Computed values

1. NiMgGe2O6 [R3, #146]: r2SCAN+U volume per atom 10 Å3/atom
2. GaAg2BO4 [I-4, #82]: DFT-HSE06 calculated minimum direct band gap 2.45 eV
3. Sn2GaGd [P4/mmm, #123]: DFT-r2SCAN calculated E_g 0.0 eV
4. Sn3Ga4O12 [P-1, #2]: r2SCAN+rVV10 shear modulus 66 GPa, Young's modulus 180 GPa
5. Ba2O(SO4) [I4/mcm], (211) surface: DFT-r2SCAN (remark: perhaps lowered by a distortion) surface energy per unit area 0.3 J/m^2
6. PbNi6Y12 [Im-3, #204]: DFT-PBEsol formation energy -0.4 eV/atom
7. SrNaPS4 [P21/m, #11], (0 0 1) slab: r2SCAN+rVV10 surface energy per unit area 0.3 J/m^2
8. Mg2SrSb2 [P-3m1, #164]: r2SCAN+rVV10 shear modulus 30 GPa, Young's modulus 72 GPa
9. orthoferrite YFO, (1 0 0) slab: r2SCAN+U surface energy per unit area 1.4 J/m^2
10. iron monoaluminide [Pm-3m, #221], treated as non-magnetic: DFT-r2SCAN calculated E_g 0.0 eV [measured: FeAl (Pm-3m): band gap = 0 eV (metallic, no gap)]
11. half-Heusler PtTiGe: DD-r2SCANH with spin-orbit coupling DD-r²SCANH E_g(min. direct) − E_g(fundamental) 0.94 eV
12. FeCuPb2Sr2O6 [Pnc2, #30]: r2SCAN+U magnetization M 0.0 Bohr magnetons per atom